Calculated properties

Q: What does PBEsol give for GdYSb₂ in #166?
A: The calculated Eg is 0.00 eV.

Task: estimate the PBEsol result for NiPtAl₆ in #187.
Answer: calculated Eg 0.00 eV

Q: What does r2SCAN+rVV10 give for Mo4SSe3Te4 in Pm?
A: The calculated Eg is 0.49 eV.

Task: estimate the PBE0@PBE result for WS2 in P63/mmc (+2% biaxial strain in the (0001) plane, other dimensions held).
Answer: calculated Eg 2.01 eV
Experiment gives unstrained WS2 (2H, P63/mmc) a band gap of 1.35 eV (single crystal, 300 K, indirect, optical absorption).

Q: What does HSE06@PBE give for AlGa₃P₄ in #8?
A: The calculated Eg is 2.21 eV.

Task: estimate the PBE result for InGaN₂ in #160 (+1% uniaxial deformation along [0001]).
Answer: calculated Eg 0.19 eV
In the lab, In0.5Ga0.5N (alloy, wurtzite, P63mc) shows a band gap of 1.75 eV (film, 295 K, optical absorption).

Q: What does PBE give for Pt3Cd3Sn2 in Pmm2 (+3% biaxial strain in the (001) plane, other dimensions held)?
A: The calculated Eg is 0.00 eV.

Task: estimate the GW (G₀W₀@PBE) result for cubic BaTiO3 in Pm-3m.
Answer: calculated Eg 3.03 eV
In experiments on it, the band gap is 3.41 eV (thermal gap from high-temperature equilibrium conductivity (above 600 C), conductivity minimum vs PO2).

Q: What does PBEsol give for PbCdSSe in #186?
A: The calculated Eg is 1.00 eV.

Task: estimate the PW91 result for CaZn₂Cu₃ in #65 (-1.5% uniaxial deformation along [100]).
Answer: calculated Eg 0.00 eV

Task: estimate the LDA result for Nb2WTiO8 in Pm.
Answer: calculated Eg 0.00 eV

Q: What does AM05 give for LaScAl2O6 in Fm-3m?
A: The calculated Eg is 1.80 eV.